Calculated properties

formula  space group  case  theory  remark  volume [Å³/atom]  lab value
ordered PbS0.75Te0.25  C2/m, #12  +1.5% axial strain in the [100] direction  DFT-HSE06  -  28.5  -
ordered Ag2Cd0.5Hg0.5Br4  Amm2, #38  -  optB88-vdW  -  31.0  -
Mg2Hg3Te5  I-4m2  -  SevenNet-0 (machine-learned potential)  -  36.0  -
La2Ir4GaSn3  P-4m2, #115  -  DFT-HSE06  -  21.1  -
PuGa  I4/mmm, #139  +0.75% axial strain in the [110] direction  DFT (LDA)  doubtful: it relaxed to a cell whose proportions differ from the given one's by over 8%  18.7  -
Ba4Cu2S5O  C2/m, #12  -  SevenNet-0 (machine-learned potential)  -  25.9  -
Y2Pt4ZnGa3  P-4m2, #115  -  DFT-PBEsol  -  17.9  -
SiO2  P6_322, #182  -2.4% axial strain in the [11-20] direction  DFT-HSE06  -  15.6  unstrained SiO2 (P3221): volume 12.58 Å³/atom (298 K, diffraction)
SrPbZnSb2  Cmc2_1, #36  -  DFT-r2SCAN  -  30.8  -
L12 Fe3Ga  -  +1.5% axial strain in the [111] direction  MACE-MPA-0 (machine-learned potential)  -  12.4  unstrained Fe3Ga (Pm-3m): volume 12.45 Å³/atom (diffraction)
ZrMo3S8  Imm2, #44  biaxial ε∥ = -2%, (010) plane  r2SCAN+D3(BJ)  -  18.2  -
Hf5Ti2N3  R-3m, #166  -  DFT-PBEsol  -  14.9  -
corundum-type Mg4Ta2O9  P-3c1  -1% biaxial strain in the (11-20) plane  DFT-PBEsol  -  10.6  unstrained Mg4Ta2O9 (P-3c1): volume 10.82 Å³/atom (diffraction)
Ba2HfBiO6  P-1, #2  -  DFT-r2SCAN  -  15.6  -
Nb3Pd4  I4/mmm  -  DFT-PBEsol  -  15.9  -
Ru7Si2O12  C2/c, #15  -  DFT-r2SCAN  -  10.5  -
LaZn2  Imma  +0.75% biaxial strain in the (010) plane  PET-MAD-S 1.6 (machine-learned potential)  -  22.2  unstrained LaZn2 (Imma): volume 23.00 Å³/atom (diffraction)
Mg2SeS  P-4m2  -1% uniaxial strain along [100]  DFT-HSE06  -  24.3  -
TiNbSn2As2  P4mm, #99  -  DFT-r2SCAN  -  19.9  -
Ru4PtNi  Cm, #8  Cm ordering, 50% unlike pairs  DFT-r2SCAN  -  13.4  -
TiRuAl  Amm2, #38  -  DFT-r2SCAN  -  15.3  -
Kr  P6_3/mmc, #194  -  PET-MAD-S 1.6+D3(BJ) (machine-learned potential)  -  47.0  -
ordered SnS0.25Se0.75  C2/m, #12  -0.8% axial strain in the [001] direction  DFT-PBEsol  -  25.5  -
Pr2Hf2O5S2  I4/mmm  -  DFT-PBEsol  -  16.7  -